First-principles data

| crystal | symmetry | case | experimental value | method | lowest static phonon frequency in the supercell at 300 K (SCPH, potential corrected to r2SCAN+U) [cm-1] | static frequency of the softest cell-doubling phonon at 300 K (SCPH, r2SCAN+U-corrected potential) [cm-1] | static SCPH frequency of the lowest zone-centre optic mode at 300 K using an r2SCAN+U-corrected machine-learned potential [cm-1] | static frequency of the lowest zone-center optical phonon, if polar, at 300 K (SCPH, r2SCAN+U-corrected potential) [cm-1] | degree of anharmonicity σ at 300 K with zero-point vibrations, from SCPH using a potential corrected to r2SCAN+U | mean atomic volume at 300 K by SCPH using a machine-learned potential corrected to r2SCAN+U [Å³/atom] |
|---|---|---|---|---|---|---|---|---|---|---|
| CuO | P-1 | temperature: 300 | CuO (C2/c): volume = 10.11 Å³/atom (diffraction) | self-consistent phonons (a learned potential corrected by r²SCAN+U, on DFT's structure as the potential relaxed it when warm) | 54 | 54 | 71 | 71 | 0.22 | 10.13 |